Simulation summary

SrCu (space group R-3m), -3% uniaxial strain along [0001], other dimensions held; r²SCAN+SOC; DOS within ~0.2 eV of E_F: 0.537 states/eV per atom; avg. Fermi velocity v_F: 5.067 10⁵ m/s; E_strain: 3.462 meV per atom; uniaxial tensile stress (negative in compression): -1.193 GPa
IrInS (space group Pmn21); DD-r²SCANH; calculated minimum direct band gap: 1.140 eV
Cd₃PbS₃Se (space group Cm, No. 8); DFT (r2SCAN); ω_max(Γ) of the simulation cell: 283.1 cm⁻¹; excess enthalpy over a mechanical mixture of I4̄2m PbCd₃Se₄ and I4̄2m PbCd₃S₄: -4.765 meV per atom
AgAlS₂ (silver thioaluminate) (space group P3m1, No. 156), -0.75% biaxial strain in the (11-20) plane; DFT-PBEsol; atomic volume: 17.7 Å³ per atom; vs lab value: unstrained AgAlS2 (P3m1): volume 18.14 Å³/atom (diffraction)